DFT results

| crystal | space group | case | functional | result | expt. |
|---|---|---|---|---|---|
| HgBe3S2Se2 | Pmm2, #25 | +0.8% biaxial strain in the (001) plane | MACE-MPA-0 (machine-learned potential) | volume 18.8 Å³/atom | - |
| CaTiF5 | C2/c, #15 | - | SevenNet-0+D3(BJ) (machine-learned potential) | volume 15.1 Å³/atom | volume = 14.94 Å³/atom (293 K, diffraction) |
| BaSi2 | P6/mmm, #191 | - | DFT-HSE06 | lowest optical phonon at the zone centre (negative if imaginary) -119.2 cm⁻¹ | - |
| ZnAlPSe | R3m, #160 | +0.8% biaxial strain in the (0001) plane | DFT-PBEsol | energy relative to the unstrained cell 1.108 meV/atom; mean in-plane stress, positive in tension 1.248 GPa | - |